First-principles data

- Y2Os2CGe2 (C2/m), on the lattice of Y2Fe2CGe2: r2SCAN density of electronic states g(E) within roughly 0.2 eV on either side of the Fermi level 0.410 states/eV per atom
- Cr₃CP (No. 63), ISPIN = 1: rev-vdW-DF2 (remark: doubtful: it includes the strain energy of another functional's geometry) energy relative to the FM-initialized state 1.32 meV per Cr atom
- TiNbSi₂As₂ (No. 99): HSE06 (remark: without LO-TO splitting) highest phonon wavenumber at q = 0 (without LO–TO splitting) 427 cm^-1
- Cs₂IrCl₄IBr (No. 107): MACE-MPA-0 (machine-learned potential) formation enthalpy -1.2 eV per atom
- PtTa₂O₆ (No. 136): LDA (remark: doubtful: a missing or small moment may come from starting with too little spin, or none) density of electronic states g(E) within roughly 0.4 eV on either side of the Fermi level 0.431 states/eV per atom
- KIn₃As₂Se₂ (No. 115): r2SCAN electron effective mass 0.10 m₀
- K₂UO₄ (No. 65): GAM formation enthalpy -2.3 eV per atom; vs measured: K2UO4 (I4/mmm): formation enthalpy = -2.7963 eV/atom (298 K, solution-reaction calorimetry)
- Mn3Fe3PdNi (Cmcm): PBEsol magnetic moment 2.0 μB per atom
- PbMgPF (No. 129), in the unit cell of BaMgPF: DD-PBE0 calculated minimum direct energy gap 1.550 eV
- HfZrV2N4 (P3m1): rev-vdW-DF2 formation enthalpy -1.1 eV per atom
- V9Se8 (P1): HSE06 formation enthalpy -0.8 eV per atom
- Hf₄S₅Te₃ (No. 156): MGGAC density of electronic states g(E) within roughly 0.4 eV on either side of the Fermi level 0.211 states/eV per atom
- Y₆WS₁₂ (No. 148), biaxially strained by -0.8% in the (0001) plane: HSE06 calculated minimum direct energy gap 1.469 eV, direction-averaged hole mass mh (harmonic mean) 0.610 m₀, strain energy 1.256 meV atom⁻¹, average in-plane normal stress (+ tensile, − compressive) -1.018 GPa
- LaClAt₂ (No. 160): PET-MAD-S 1.6+D3(BJ) (machine-learned potential) formation enthalpy -1.9 eV per atom
- CdRhCo2C (P4/mmm): PBEsol+DMFT largest paramagnetic-state d-shell local moment at long times 0.605 μ_B, max. instantaneous d moment 1.499 μ_B, m*/m_band 2.399
- Mg2Mn2S3Se (Cm), +2% uniaxial strain along [001]: PBEsol volume 22 A^3/atom
- SrYMg₄Pt₂ (No. 38): HSE03 calculated VBM–CBM gap 0.0 eV
- Li2CdPbO4 (P2/m): MACE-MPA-0 (machine-learned potential) modulus of rigidity (Hill average) 29.57 GPa, Hill-averaged Young's modulus 78.32 GPa, Poisson's ratio (Voigt–Reuss–Hill average) 0.324, longitudinal sound speed in the polycrystalline material 4.090 km s⁻¹, aggregate shear-wave velocity VS 2.086 km s⁻¹, elastic Debye temperature θD 302.8 K
- vacancy-ordered double perovskite Cs₂SnI₆: r2SCAN volume 46 A^3/atom; vs measured: volume = 43.67 Å³/atom (293 K, diffraction)
- In3GaPAs3 (Cm), -2% biaxial strain in the (001) plane: SevenNet-0 (machine-learned potential) volume 27 A^3/atom
- K₃SiBr₇ (No. 127): LDA electron effective mass 0.88 m₀
- Ag2Ge3 (P63/mmc): PBEsol bulk modulus B 84 GPa
- BaBiN₃ (No. 221): PBEsol+SOC calculated VBM–CBM gap 0.0 eV
- B₇N₂P₅ (No. 119): SG4 volume 10 A^3/atom
- Ca3MgO (Pm-3m): PBEsol volume 24 A^3/atom
- Sc2CO (R-3m): r2SCAN calculated VBM–CBM gap 0.8 eV
- In₂Ge₂O₇ (No. 12), under an applied pressure of 9 GPa: LDA direction-averaged hole mass mh (harmonic mean) 1.642 m₀
- Hf₂Zr₂RuRh₃ (No. 8): r2SCAN density of electronic states g(E) within roughly 0.4 eV on either side of the Fermi level 0.435 states/eV per atom, E_rel (reference: Amm2 ordering, 40% unlike pairs) 15.80 meV atom⁻¹
- rhombohedral Lu₆MoO₁₂ (No. 148): r2SCAN volume 13 A^3/atom
- Ga₄SnSb₂Te (No. 42), biaxially strained by +2.4% in the (001) plane: r2SCAN a-axis lattice constant 8.936 Å, length of lattice vector b 26.75 Å, cell length c 12.13 Å, density ρ 5.283 g/cc, average nearest-neighbor distance ⟨dNN⟩ 2.664 Å, min. Sn–1NN distance 2.621 Å
- Ta2WVS8 (Imm2), at 0.5 GPa: r²SCAN+D3(BJ) density of electronic states g(E) within roughly 0.4 eV on either side of the Fermi level 0.515 states/eV per atom
- KAg₃CdC₆N₆ (No. 149): PBEsol frequency of the lowest Γ-point optical mode (negative values denote imaginary frequencies) 33.96 cm^-1